Simulation summary

r2SCAN+rVV10 gives GeSiC (P-3m1) (-1.2% biaxial strain in the (0001) plane) a V/N of 14 Å^3/atom.
DFT-PBEsol predicts that Sr4TaVN2O6 (Amm2) has a V/N of 14 Å^3/atom.
hybrid DFT (HSE06) predicts that CaSnO3 (R-3) (-3% biaxial strain in the (0001) plane) has a V/N of 13 Å^3/atom. Experimentally, unstrained CaSnO3 (R-3) has a volume of 13.29 Å³/atom (diffraction).
DFT (r2SCAN) predicts that MnPt7 (I4/mmm) (+1.5% uniaxial strain along [110]) has a V/N of 15 Å^3/atom.
HSE06+D3 gives carbon diselenide (P42/mnm) a V/N of 36 Å^3/atom.
PET-OMat-S (machine-learned potential) predicts that Zr2RuPt3Si4 (P-4m2) (at 15 GPa) has a V/N of 15 Å^3/atom.
DFT (r2SCAN) predicts that NiPt5Cu4 (P4/mmm) has a V/N of 13 Å^3/atom.
DFT-PBEsol gives Ga2Al4AsBi5 (P3m1) (-1% biaxial strain in the (11-20) plane) a V/N of 30 Å^3/atom.
PET-OMAD-S (machine-learned potential) predicts that ordered Rb1.5K0.5ZnPb (Pm) (-1.5% biaxial strain in the (001) plane) has a V/N of 38 Å^3/atom.
DFT (r2SCAN) gives palladium ditelluride (Pa-3) a V/N of 25 Å^3/atom. When PdTe2 (P-3m1) is measured, the volume is 23.90 Å³/atom (113 K, diffraction).
DFT (r2SCAN) predicts that WPd2Pt (I4/mmm) (+1.5% biaxial strain in the (001) plane) has a V/N of 15 Å^3/atom.
CHGNet 0.3.0 (machine-learned potential) predicts that NiFe3O6 (Cmmm) (remark: not the ground state) has a V/N of 11 Å^3/atom.
PET-OMAD-S (machine-learned potential) gives ordered Sn0.8Ge0.2Te (I4/mmm) (+1.5% uniaxial strain along [001]) a V/N of 30 Å^3/atom.
PET-OMat-S (machine-learned potential) gives IrSi (P21/c) (+2.4% biaxial strain in the (001) plane) a V/N of 14 Å^3/atom. In experiments on unstrained IrSi (Pnma), the volume is 13.99 Å³/atom (diffraction).
r2SCAN+D3(BJ) predicts that NbSnSe4 (C2/m) has a V/N of 25 Å^3/atom.
HSE06+D3 gives strontium dichloride (P-3m1) a V/N of 33 Å^3/atom. Measurements on SrCl2 (Fm-3m) find a volume of 28.23 Å³/atom (diffraction).
DFT (r2SCAN) predicts that ordered Hf0.75Ti0.25RhSi (Pm) has a V/N of 15 Å^3/atom.
DFT (LDA) gives WTaS4 (P-6m2) a V/N of 18 Å^3/atom.
MACE-MPA-0 (machine-learned potential) gives Pt8Li (I4/mmm) a V/N of 15 Å^3/atom.
DFT (r2SCAN) gives MgHg2S3 (Cm) (Imm2 order) a V/N of 25 Å^3/atom.
DFT-PBEsol gives ordered SrTa0.5Nb0.5NO2 (P4cc) a V/N of 13 Å^3/atom.
CHGNet 0.3.0+D3(BJ) (machine-learned potential) gives In2Ga5PSb6 (R3m) (remark: doubtful: it relaxed to a cell whose proportions differ from the given one's by over 8%) a V/N of 28 Å^3/atom.
PET-OMat-S (machine-learned potential) predicts that Ti4ZnSiC2 (P-6m2) has a V/N of 13 Å^3/atom.
hybrid DFT (HSE06) predicts that ordered Sr0.5Ca0.5SO4 (R-3) (+0.8% uniaxial strain along [0001]) has a V/N of 13 Å^3/atom.
DFT (r2SCAN) gives Ta3B2 (P4/mbm) a V/N of 13 Å^3/atom.
r2SCAN+D3(BJ) predicts that fcc argon (Fm-3m) (-0.8% biaxial strain in the (111) plane) has a V/N of 37 Å^3/atom.
HSEsol gives HfNi2Ru4Zn (Amm2) (-2.25% biaxial strain in the (001) plane) a V/N of 13 Å^3/atom.
DFT (r2SCAN) predicts that Ti5Se3S (Cm) has a V/N of 18 Å^3/atom.
r2SCAN+D4 gives C2H6Zn (P21/c) (at 2 GPa) a V/N of 8 Å^3/atom.
r2SCAN+D3(BJ) predicts that C4Cl3CoO4Pb (R3) has a V/N of 20 Å^3/atom.
DFT-PBEsol predicts that Pd3Ge (Pmmn) has a V/N of 14 Å^3/atom.
hybrid DFT (HSE06) gives Ni2Ru3 (Immm) a V/N of 12 Å^3/atom.